DFT results

At the r²SCAN level, ZnTiN$_2$ (1 1 3) (space group P$\bar{4}$m2) shows a surface energy σ of 1.94 J/m².
According to r²SCAN, Ni$_4$IrN (space group Cmmm) has a theoretical density of 11.33 g cm⁻³, a signed distance to the hull of all other phases (positive above) of 132 meV atom⁻¹, a cohesive energy per atom of 4.97 eV atom⁻¹ and an electronic density of states at the Fermi level N(E$_F$) of 0.74 per eV per atom.
According to r²SCAN, Ca$_6$TiO$_8$ (3 1 1) (space group Fm$\bar{3}$m) has a surface energy σ of 1.38 J/m².
At the r²SCAN level, YCu$_4$O$_8$ (1 0 0) (space group P$\bar{1}$) shows a surface energy σ of 0.10 J/m².
At the r²SCAN level, TiSi$_2$N$_4$ (space group P$\bar{3}$m1) shows a cell volume per atom of 10.4 Å^3/atom.
At the r²SCAN level, ScNb$_3$O$_6$ (space group P6$_3$22) shows a cell volume per atom of 11.9 Å^3/atom.
At the r²SCAN level, Zn$_2$ScTi$_2$TaO$_{10}$ (1 0 0) (space group Pbcm) shows a surface energy σ of 1.08 J/m².
At the r²SCAN level, Ti$_4$NbN$_5$ (space group R$\bar{3}$m) shows a theoretical density of 6.06 g cm⁻³, a signed distance to the hull of all other phases (positive above) of 3 meV atom⁻¹, a cohesive energy per atom of 6.72 eV atom⁻¹ and an electronic density of states at the Fermi level N(E$_F$) of 0.33 per eV per atom.
At the r²SCAN level, As$_2$O$_3$ (space group Pnn2) shows an E$_f$ of -1.26 eV atom⁻¹. In the lab, As2O3 (P21/c) shows a formation enthalpy of -654.7 kJ/mol, or -1.357 eV/atom (298.15 K, critical compilation of thermochemical measurements).
According to r²SCAN+rVV10, Cd$_3$SbI$_3$ (space group Cmc2$_1$) has a net magnetization of 0.00 μB per atom.
At the an estimate of Ce³⁺'s light (r²SCAN+U ΔSCF and a learned potential's force constants, scaled to measurement) level, Gd$_2$Si$_2$O$_7$ (space group P2$_1$/c) shows an estimated Ce³⁺ 5d→4f emission energy of 3.16 eV.
At the r²SCAN level, SrZn12 (space group I4/mmm) shows a modulus of rigidity of 43 GPa and a Young's modulus of elasticity of 108 GPa.